compound & space group & system & experiment & method & remark & result \\
\hline
HfSiSe & P4/nmm & (100) surface, 7.2 Å film & - & PET-OMat-S (machine-learned potential) & - & γ_surf 1.5 J m⁻² \\
ReFe3 & - & slab cut parallel to the (0001) plane, ~10 Å thick ({0001} of the parent hexagonal lattice), outermost Fe replaced by Ru & - & r²SCAN & doubtful & electron work function 5.3 eV \\
HfZrTaNb2N5 & Imm2 & - & - & GGA-PBE & doubtful: the cell and its end members may not have kept one structure & enthalpy of mixing ΔH_mix from the Imm2 end members Zr2TaNb2N5 and Hf2TaNb2N5 -0.086 meV per atom \\
Li6AgZn & R-3m & - & - & GGA-PBEsol & - & electronic DOS in a window of about ±0.4 eV centered on the Fermi energy 0.417 states/eV per atom \\
rock-salt ZnTe & Fm-3m & - & - & GGA-PBE & doubtful & electronic DOS in a window of about ±0.4 eV centered on the Fermi energy 0.423 states/eV per atom \\
m-hafnium oxide & - & (0 1 0) facet, thickness t = 5.2 Å & HfO2 (phase not stated): electron affinity = 2.5 eV & GGA-PBE & - & electron affinity χ 2.0 eV \\
LaMnSi & P4/nmm & - & a = 4.181 Å & GGA-PBEsol & - & length of lattice vector a 3.987 Å; lattice constant c 7.450 Å \\
InP (indium phosphide) & - & - & formation enthalpy = -70.2 kJ/mol (give or take 0.023, from red phosphorus, at 298 K, by solution calorimetry in liquid tin) & PET-OMAD-S (machine-learned potential) & - & enthalpy of formation -0.2 eV per atom \\
CoB (cobalt monoboride) & Pnma & (0 0 1) facet, thickness t = 5.9 Å & - & GGA-PBE & - & electron work function 5.1 eV \\
HfZr2N3 & P-3m1 & (10-10) facet, thickness t = 5.6 Å & - & r²SCAN & - & electron work function 3.8 eV \\
SrTe2 & Pa-3 & (0 0 1) facet, thickness t = 11.9 Å & - & HSE06@PBE & - & ionization potential (IP) 5.4 eV \\
rocksalt lead selenide & Fm-3m & (1 1 0) facet, thickness t = 17.5 Å & - & GGA-PBEsol & - & γ_surf 0.4 J m⁻² \\
Ga2BAs3 & Cmc2_1 & - & - & GGA-PBEsol & - & V/N 19 Å³ per atom \\
wurtzite ZnSe & P63mc & (10-10) surface, 10.3 Å film & ZnSe (F-43m): electron affinity = 4.09 eV (300 K) & PBE+D3(BJ) & - & electron affinity χ 3.8 eV \\
In2Al3P2As3 & Cm & As_In^{0} defect (next to 3 As and 1 P), 30-atom supercell, elemental reference states & - & GGA-PBEsol & doubtful: it includes the strain energy of another functional's geometry & energy of formation 1.5 eV \\
Cr (chromium) & - & slab cut parallel to the (111) plane, ~11 Å thick & - & rVV10 & - & electronic DOS in a window of about ±0.2 eV centered on the Fermi energy 1.026 states/eV per atom \\
TiSi3O8 & P2/m & Nb_Ti defect, substitution level 1/4 & - & GGA-PBEsol & doubtful & net magnetic moment of the simulation cell (spin only) 0.333 μB; largest atomic spin magnetic moment 0.050 μB \\
CoCu4 & C2/m & (1 0 0) facet, thickness t = 7.3 Å & - & GGA-PBEsol & - & γ_surf 2.1 J m⁻² \\
HfTiN2 & P4/mmm & V_N^{0} defect (next to 4 Hf and 2 Ti), 32-atom supercell, elemental reference states & - & GGA-PBE & doubtful: it includes the strain energy of another functional's geometry & energy of formation 3.5 eV \\
HgSnSe3 & P3m1 & - & - & PBE+D3(BJ) & - & electronic DOS in a window of about ±0.2 eV centered on the Fermi energy 0.517 states/eV per atom \\
As3PNb4O16 & P1 & - & - & HSE06@PBE & - & calculated bandgap energy 3.9 eV \\
HfTeS2 & P21/m & - & - & PBE+D3(BJ) & - & V/N 22 Å³ per atom \\
Ga3AlO6 & Cm & Sn_Ga defect (site 3 of 3), substitution level 1/9 & - & r²SCAN & doubtful & net magnetic moment of the simulation cell (spin only) 0.466 μB; largest atomic spin magnetic moment 0.058 μB \\
Hf3TiNb2N6 & C2/m & (1 0 0) facet, thickness t = 6.7 Å & - & GGA-PBE & - & calculated bandgap energy 0.0 eV \\